| Crystal | Symmetry | Case | observed | Functional | Result |
|---|---|---|---|---|---|
| trigonal HfPt2Se6 | P-3m1 | -0.5% uniaxial strain along [1-100] | - | PBE+D3(BJ) | a 3.723 Å; cell parameter along the c axis 16.06 Å; density 8.951 g/cm^3; mean NN distance 2.565 Å; shortest bond length from Hf to its first coordination sphere 2.671 Å; distance from hafnium to the furthest atom in its first coordination sphere 2.675 Å |
| tetragonal Li3CuO3 | P42/mnm | -3% biaxial strain in the (001) plane | unstrained Li3CuO3 (Li3AuO3 type, P42/mnm): a = 8.71, c = 3.58 Å (powder, X-ray diffraction), density = 3.17 g/cm³ (powder) | DFT-PBE | a 8.508 Å; cell parameter along the c axis 3.716 Å; density 3.268 g/cm^3; mean NN distance 1.868 Å; shortest bond length from Cu to its first coordination sphere 1.834 Å; distance from copper to the furthest atom in its first coordination sphere 1.878 Å |
| PtS2 | P-3m1 | +0.8% uniaxial strain along [1-100] | unstrained PtS2 (CdI2 type, P-3m1): a = 3.542, c = 5.043 Å (single crystal); unstrained PtS2 (P-3m1): density = 7.66 g/cm³ (298 K) | PBE+D3(BJ) | a 3.599 Å; cell parameter along the c axis 4.646 Å; density 8.303 g/cm^3; mean NN distance 2.393 Å; shortest bond length from Pt to its first coordination sphere 2.393 Å; distance from platinum to the furthest atom in its first coordination sphere 2.398 Å |
| monoclinic YTaO4 | P21 | +2.4% biaxial strain in the (001) plane | unstrained YTaO4 (phase not stated): density = 7.5 g/cm³ (Nb-activated phosphor) | DFT-PBEsol | a 5.258 Å; unit-cell edge length b 5.304 Å; cell parameter along the c axis 5.241 Å; density 7.675 g/cm^3; mean NN distance 2.042 Å; shortest bond length from Y to its first coordination sphere 2.187 Å |
| monoclinic AsSb3 | Cm | +0.5% biaxial strain in the (100) plane | - | rVV10 | a 12.11 Å; unit-cell edge length b 4.249 Å; cell parameter along the c axis 4.890 Å; density 5.815 g/cm^3; mean NN distance 2.781 Å; shortest bond length from As to its first coordination sphere 2.707 Å |
| GeSi3C3Sn | Pmm2 | -1.5% uniaxial strain along [100] | - | DFT-PBE | a 3.091 Å; unit-cell edge length b 7.399 Å; cell parameter along the c axis 4.798 Å; density 4.715 g/cm^3; mean NN distance 2.022 Å; shortest bond length from Si to its first coordination sphere 1.885 Å |
| triclinic Mn2TiVO6 | P-1 | - | - | PBE+U | a 5.201 Å; unit-cell edge length b 5.355 Å; cell parameter along the c axis 7.573 Å |
| CsK3V2F12 | P-4m2 | - | - | PBE+U | a 6.274 Å; cell parameter along the c axis 8.288 Å |
| monoclinic ordered In0.5Al0.5Sb | Cm | +1% uniaxial strain along [001] | - | DFT-PBEsol | a 16.58 Å; unit-cell edge length b 4.463 Å; cell parameter along the c axis 10.78 Å; density 5.009 g/cm^3; mean NN distance 2.710 Å; shortest bond length from Sb to its first coordination sphere 2.648 Å |
| rhombohedral ordered Sn0.2Si0.8 | R3m | +0.75% biaxial strain in the (0001) plane | - | DFT-PBEsol | a 4.023 Å; cell parameter along the c axis 48.98 Å; density 3.354 g/cm^3; mean NN distance 2.398 Å; shortest bond length from Sn to its first coordination sphere 2.521 Å; distance from tin to the furthest atom in its first coordination sphere 2.593 Å |
| rhombohedral Ti8C5 | R-3m | +1% biaxial strain in the (0001) plane | unstrained Ti8C5 (trigonal ordered, R-3m): a = 6.115, c = 14.9 Å | DFT-PBEsol | a 6.136 Å; cell parameter along the c axis 14.65 Å; density 4.622 g/cm^3; mean NN distance 2.105 Å; shortest bond length from Ti to its first coordination sphere 2.094 Å; distance from titanium to the furthest atom in its first coordination sphere 2.160 Å |
| monoclinic HfO2 | - | +2.4% uniaxial strain along [010] | HfO2 (P21/c): a = 5.116, b = 5.172, c = 5.295 Å (on the paper's own axes); unstrained HfO2 (monoclinic, baddeleyite type, P21/c): density = 10.108 g/cm³ (298 K, X-ray density) | DFT-PBE | a 5.113 Å; unit-cell edge length b 5.337 Å; cell parameter along the c axis 5.299 Å; density 9.800 g/cm^3; mean NN distance 2.103 Å; shortest bond length from Hf to its first coordination sphere 2.070 Å |